First-principles data

## CdSnO2 (space group P4/nmm)
DFT-LDA results
density of states within about 0.2 eV of the Fermi level: 0.199 states/eV per atom

## Tl2Pb2FeO6 (space group I4/mmm)
vdW-DF-cx results
magnetic moment: 0.32 μB/atom

## WMoN2 (space group C2/m)
GGA-PBEsol results
shortest distance from W to its first shell of neighbours: 2.152 Å
longest distance from W to its first shell of neighbours: 2.176 Å

## NbMoSe2S2 (space group P3m1), uniaxially strained by -1.5% along [1-100]
PBE+D3(BJ) results
density of states within about 0.2 eV of the Fermi level: 0.465 states/eV per atom
energy relative to the unstrained cell: 2.473 meV/atom
uniaxial stress, positive in tension: -2.556 GPa

## TiAlC2 (space group P4/mmm)
GGA-PBEsol results
lowest optical phonon at the zone centre (negative if imaginary): 215.2 cm⁻¹

## CuFeCoAu (space group Pmm2), -1.6% equibiaxial strain in (001)
GGA-PBE results
magnetic moment: 1.14 μB/atom

## AlN, sheet, +1.6% uniaxial strain along a shortest lattice vector
GGA-PBEsol results
mean distance to the nearest neighbour: 1.803 Å
height between the outermost atoms: 0.000 Å
shortest distance from N to its first shell of neighbours: 1.803 Å
longest distance from N to its first shell of neighbours: 1.809 Å
transverse strain in the plane: -0.774 %

## ZrSSe (space group P-3m1)
HSE results
calculated smallest direct gap: 1.505 eV

## Sn4CdSTe4 (space group R3m)
PBE+SOC results
remark: doubtful: it includes the strain energy of another functional's geometry
formation energy: -0.33 eV/atom

## cubic CsPbCl3 (space group Pm-3m)
r²SCAN results
bulk modulus: 25 GPa
experiment: bulk modulus 20.5 GPa (cubic perovskite, 323 K, adiabatic, from single-crystal constants, pulse ultrasonic elastic constants)

## Pb2ZrSnO6 (space group Pm), on the lattice of Pb2ZrTiO6
GGA-PBE results
calculated smallest direct gap: 2.277 eV

## Li2SnWO6 (space group R3)
LAK results
volume: 10.5 Å³/atom

## Ba5SnO6, isolated sheet, in the Pb5SnO6 lattice
r²SCAN results
remark: doubtful
electron affinity: 1.00 eV

## K2NiF4-type Sr2SnO4 (space group I4/mmm), +1% equibiaxial strain in (001)
GGA-PBEsol results
electron effective mass: 0.35 m_e

## Al2O3 (space group R-3), +1.6% (0001) biaxial strain, out-of-plane dimension fixed
PBE0@PBE results
calculated smallest direct gap: 7.892 eV
experiment: unstrained Al2O3 (α (corundum), R-3c): band gap 9.0 eV (approximate value)

## Ag2TeO3 (space group C2/m), -3% strain along the [100] axis, no transverse cell relaxation
HSE06@PBE results
calculated band gap: 2.38 eV

## ordered In0.5Al0.5SbN2 (space group P3m1)
GGA-PBE results
remark: doubtful
lattice constant c: 13.21 Å
mean distance from the Sb site to its 4 nearest neighbours: 2.372 Å

## InGaSTe (space group Fmmm), at 4 GPa
GGA-PBEsol results
remark: doubtful: the k-mesh, or the interpolation on it, may be too coarse
volume: 22.5 Å³/atom

## Nb2O5 (space group Pmmn)
MACE-MPA-0+D3(BJ) (machine-learned potential) results
formation energy: -2.70 eV/atom
experiment: Nb2O5 (phase not stated): formation enthalpy -455.2 kcal/mol (298 K, combustion calorimetry)

## ordered Ba0.5Sr0.5HfO3 (space group P4/mmm), +1.6% equibiaxial strain in (110)
GGA-PBEsol results
energy relative to the unstrained cell: 5.921 meV/atom
mean in-plane stress, positive in tension: 5.472 GPa

## Nb2GaC MAX phase (space group P63/mmc)
GGA-PBE results
formation energy: -0.61 eV/atom

## HfPtSi (space group F-43m)
GGA-PBEsol results
volume: 18.4 Å³/atom
experiment: HfPtSi (Pnma): volume 15.91 Å³/atom (diffraction)

## C3Si7 (space group Imm2)
GGA-PBE results
remark: doubtful: it includes the strain energy of another functional's geometry
formation energy: 0.15 eV/atom

## PtNiCu2Al4 (space group Pmm2)
GGA-PBE results
formation energy: -0.50 eV/atom

## delta-TiN, +1.5% (001) biaxial strain, out-of-plane dimension fixed
PET-OMat-S (machine-learned potential) results
energy relative to the unstrained cell: 8.862 meV/atom
mean in-plane stress, positive in tension: 9.358 GPa

## ordered PtGe0.375Si0.625 (space group Pm), shear strain of +1.5% between the [010] and [100] directions
DFT-LDA results
mean distance to the nearest neighbour: 2.417 Å
shortest distance from Ge to its first shell of neighbours: 2.478 Å
longest distance from Ge to its first shell of neighbours: 2.931 Å

## RuCu2Al6 (space group Cmcm)
GGA-PBE results
remark: doubtful: it includes the strain energy of another functional's geometry
formation energy: -0.23 eV/atom

## MgCuO2 (space group P-6m2), 50% unlike-species pairs, P3m1 ordering
GGA-PBEsol results
density: 4.612 g/cm³
mean distance to the nearest neighbour: 2.007 Å

## Y2CrMnO6 (space group P-6m2), -2.4% equibiaxial strain in (10-10)
GGA-PBE results
volume: 12.4 Å³/atom

## Pt2Mo-type VNi2 (space group Immm)
GGA-PBEsol results
longest distance from V to its first shell of neighbours: 2.498 Å

## GeSb2Se4, isolated sheet
r²SCAN results
remark: doubtful
electron affinity: 4.75 eV

## Ge2CO2 (space group I-4m2)
PBE0@PBE results
calculated band gap: 3.48 eV